Simulation summary

ZnHg$_{3}$Mg$_{2}$Te$_{6}$ in Cm; DFT (LDA); density: 6.402 g/cm^3; average nearest-neighbor distance: 2.700 Å; cell length a: 7.752 Å; lattice parameter b: 13.44 Å; cell length c: 7.375 Å; lattice angle β of the conventional cell: 90.09 °
Sn$_{2}$S$_{3}$Te in Ima2; DFT (PBE); density: 4.749 g/cm^3; average nearest-neighbor distance: 2.661 Å; cell length a: 7.912 Å; lattice parameter b: 10.78 Å; cell length c: 7.562 Å; average bond length from Te to its 3 closest atoms: 2.918 Å
MgZnCdO3 in Cm; DFT (LDA); density: 5.436 g/cm^3; average nearest-neighbor distance: 1.982 Å; cell length a: 17.42 Å; lattice parameter b: 3.297 Å; cell length c: 5.320 Å; lattice angle β of the conventional cell: 90.03 °
MnFeTa2O8 in Cm; DFT (PBE); density: 6.412 g/cm^3; average nearest-neighbor distance: 1.910 Å; cell length a: 12.62 Å; lattice parameter b: 3.903 Å; cell length c: 6.619 Å; lattice angle β of the conventional cell: 107.4 °
LuScGaAlO6 in R3; DFT (PBE); density: 6.324 g/cm^3; average nearest-neighbor distance: 1.967 Å; average bond length from Sc to its 6 closest atoms: 2.137 Å
Al$_{2}$GaAsSb$_{2}$ in P3m1; DFT (PBE); density: 4.391 g/cm^3; average nearest-neighbor distance: 2.588 Å; cell length a: 4.287 Å; cell length c: 21.01 Å; average bond length from As to its 4 closest atoms: 2.559 Å
Fe2Co3NiO8 in R-3m; DFT (PBEsol) (remark: doubtful); density: 5.976 g/cm^3; average nearest-neighbor distance: 1.909 Å; cell length a: 5.712 Å; cell length c: 14.02 Å; average bond length from Ni to its 6 closest atoms: 1.976 Å; average bond length from Co to its 6 closest atoms: 1.917 Å
indium vanadate-III; DFT (LDA); density: 4.899 g/cm^3; average nearest-neighbor distance: 1.755 Å; cell length a: 5.673 Å; lattice parameter b: 8.387 Å; cell length c: 6.546 Å; average bond length from In to its 6 closest atoms: 2.136 Å; vs observed: a = 5.758, b = 8.53, c = 6.587 Å (powder X-ray diffraction, on the paper's own axes); InVO4 (phase not stated): density 4.61 g/cm³ (crystalline phase)
aluminum in I4/mmm; DFT (PBEsol); density: 2.764 g/cm^3; average bond length from Al to its 12 closest atoms: 2.841 Å; vs observed: Al (phase not stated): density 2.7 g/cm³ (293 K, cubic)
AlB$_{3}$P$_{4}$ in P$\bar{4}$3m; DFT (PBE); density: 2.729 g/cm^3; average nearest-neighbor distance: 2.063 Å; cell length a: 4.814 Å; average bond length from Al to its 4 closest atoms: 2.238 Å; average bond length from B to its 4 closest atoms: 2.038 Å
CeHf3O8 in Pm-3m; DFT (PBE); density: 9.653 g/cm^3; average nearest-neighbor distance: 2.225 Å; cell length a: 5.171 Å; average bond length from Ce to its 8 closest atoms: 2.306 Å; average bond length from Hf to its 8 closest atoms: 2.217 Å
Rb3AgCr2O8 in P-3m1; DFT (PBE); density: 3.919 g/cm^3; average nearest-neighbor distance: 1.985 Å; cell length a: 6.070 Å; cell length c: 7.919 Å; average Rb nearest-neighbor distance: 2.910 Å
AlScN$_{2}$ in P4/mmm; DFT (PBEsol); density: 4.171 g/cm^3; average nearest-neighbor distance: 2.147 Å; average bond length from Sc to its 6 closest atoms: 2.151 Å; average bond length from Al to its 6 closest atoms: 2.151 Å
In in I4/mmm; DFT (PBE); density: 6.934 g/cm^3; average nearest-neighbor distance: 3.361 Å; vs observed: density 7.31 g/cm³ (face-centred tetragonal, 293 K)
Mg$_{2}$CaP$_{2}$O$_{8}$ in R3m; DFT (PBEsol); density: 3.439 g/cm^3; average nearest-neighbor distance: 1.668 Å; cell length a: 5.199 Å; cell length c: 17.24 Å; average bond length from Ca to its 6 closest atoms: 2.391 Å; average bond length from Mg to its 6 closest atoms: 2.310 Å
W$_{2}$Nb$_{2}$ZrTa in Pmma; DFT (LDA); density: 12.84 g/cm^3; average nearest-neighbor distance: 2.791 Å; cell length a: 5.354 Å; lattice parameter b: 5.288 Å; cell length c: 7.544 Å; average bond length from Ta to its 16 closest atoms: 3.147 Å